r²SCAN+rVV10 predicts that U2N2Te in I4/mmm, tetragonal has a volume of 19.1 Å³/atom. Experiment gives U2N2Te (I4/mmm) a volume of 19.73 Å³/atom (diffraction).

r²SCAN+rVV10 gives InCd2AgSe4 in Pc, monoclinic a net magnetic moment of 0.00 μB/atom.